- Cu$_2$Co$_3$Ni$_3$ in P$\bar{4}$m2: GGA-PBEsol density of states within about 0.2 eV of the Fermi energy 1.302 states/eV per atom, spin polarization P close to the Fermi level -74.17 %, highest spin magnetic moment among all atomic sites 1.693 μB
- Pt2CoRuSi8 in P2/m: PET-OMat-S (machine-learned potential) volume per atom 15 A^3/atom
- ScVNb$_2$O$_8$ in C222, on the lattice of ScAlNb2O8: GGA-PBEsol magnetic moment per atom 0.1 Bohr magnetons per atom
- ordered WS$_{1.5}$Te$_{0.5}$ in P3m1: r2SCAN+rVV10 enthalpy of formation -0.7 eV atom⁻¹
- vacancy-ordered double perovskite potassium hexabromostannate(IV) in Fm$\bar{3}$m, on the lattice of K2SeBr6: GLLB-SC CBM effective mass 0.34 m_e
- Sc5InAlN7 in Cm, -2.4% biaxial strain in the (001) plane: PET-OMat-S (machine-learned potential) volume per atom 11 A^3/atom
- NaLi2F3 in P2/m, -1% biaxial strain in the (010) plane: GGA-PBE (remark: doubtful) hole effective mass m$_h$* harmonically averaged over directions 2.476 m_e
- NaOH in Pbcm, +1.5% biaxial strain in the (010) plane: GGA-PBEsol length of lattice vector a 3.137 Å, b-axis lattice constant 5.893 Å, c lattice constant 6.297 Å, mass density 2.282 g/cm3, mean nearest-neighbor separation 1.445 Å, shortest center-to-vertex distance in the H coordination polyhedron 0.989 Å [lab value: unstrained NaOH (Cmcm): density = 2.03 g/cm³]
- Ag$_3$NbSe$_4$ in Imm2: r²SCAN density of states within about 0.4 eV of the Fermi energy 0.298 states/eV per atom
- ordered Sn$_{0.5}$Ge$_{0.5}$O$_2$ in Pnc2, +3% biaxial strain in the (001) plane: rigid-ion Morse (force field) volume per atom 11 A^3/atom
- ordered In$_{0.25}$Al$_{0.75}$N in Cm: r²SCAN (remark: doubtful) hole effective mass m$_h$* harmonically averaged over directions 0.913 m_e
- LaNi$_2$GaSi in I4mm: r²SCAN enthalpy of formation -0.7 eV atom⁻¹
- zirconium chloride in P2/c, -3% uniaxial strain along [100], other dimensions held: DFT-LDA computed band gap 3.4 eV
- BiAlO$_3$ in R3m, +3% biaxial strain in the (0001) plane, other dimensions held: PBE0@PBE computed smallest direct gap 4.923 eV
- AgCu$_2$Al in Fm$\bar{3}$m: GGA-PBEsol (remark: without LO-TO splitting) highest Γ-point phonon frequency 249 1/cm
- LaPd$_2$Ge$_2$ in I4/mmm, on the lattice of LaNi2Ge2: GGA-PBEsol ρ$_0$ × λ (∥ c) 7.968 10⁻¹⁶ Ω m²
- ordered Si$_{0.5}$Ge$_{0.5}$ in R$\bar{3}$m, +2% uniaxial strain along [11-20], other dimensions held: PET-OMat-S (machine-learned potential) ΔE vs. the undeformed cell 4.007 meV/atom, uniaxial stress (tension positive) 2.875 GPa
- Hf2SSe3 in P3m1, -0.5% biaxial strain in the (0001) plane: optB88-vdW volume per atom 25 A^3/atom
- ordered Cd$_{0.25}$Hg$_{0.75}$S$_{0.25}$Te$_{0.75}$ in Pmm2, +2.25% uniaxial strain along [100], other dimensions held: Stillinger-Weber (force field) lowest optical phonon frequency at Γ (imaginary shown as negative) 42.30 1/cm
- 2H-plumbous iodide: r2SCAN+rVV10 lowest optical phonon frequency at Γ (imaginary shown as negative) 59.24 1/cm
- SrZrSi2 in Amm2: PET-OMat-S (machine-learned potential) volume per atom 23 A^3/atom
- NbWMoSi$_6$ in Imm2: r²SCAN distance from niobium to the furthest atom in its first coordination sphere 2.665 Å
- hcp aluminium: PET-OMAD-S (machine-learned potential) volume per atom 16 A^3/atom [lab value: Al (Fm-3m): volume = 16.41 Å³/atom (diffraction)]
- BaCaTiO$_4$ in I4mm, +1.6% biaxial strain in the (100) plane, other dimensions held: GGA-PBEsol ΔE vs. the undeformed cell 4.769 meV/atom, mean in-plane normal stress in the tension-positive convention 3.506 GPa
- ThCr$_2$B$_6$ in Immm, -3% uniaxial strain along [001]: r²SCAN distance from thorium to the furthest atom in its first coordination sphere 3.537 Å, average Poisson strain 0.644 %
- Pb4C3Ge in P3m1: DFT-LDA density of states within about 0.2 eV of the Fermi energy 0.300 states/eV per atom
- CoPt$_2$NiGe$_4$ in Pm, +1.6% uniaxial strain along [100]: GGA-PBEsol density of states within about 0.2 eV of the Fermi energy 0.347 states/eV per atom, ΔE vs. the undeformed cell 1.463 meV/atom, uniaxial stress (tension positive) 1.980 GPa
- hexagonal nickel monotelluride: MACE-MPA-0 (machine-learned potential) volume per atom 19 A^3/atom [lab value: volume = 18.45 Å³/atom (diffraction)]
- AuCuV$_2$Te$_4$ in P$\bar{6}$m2: GGA-PBE mass density 6.460 g/cm3, mean nearest-neighbor separation 2.596 Å, length of lattice vector a 3.993 Å, c lattice constant 16.25 Å, Te-site bond length averaged over the 4 nearest neighbours 2.706 Å
- ScNiO$_3$ in Pnma: PBE+U highest spin magnetic moment among all atomic sites 1.790 μB
- Fe2Ni in Fd-3m: WC density of states within about 0.2 eV of the Fermi energy 0.793 states/eV per atom, spin polarization P close to the Fermi level -26.90 %, highest spin magnetic moment among all atomic sites 2.085 μB, ΔE relative to I4/mmm 211.5 meV/atom
- ZnPb$_2$SiO$_5$ in P3m1: GGA-PBE density of states within about 0.2 eV of the Fermi energy 0.119 states/eV per atom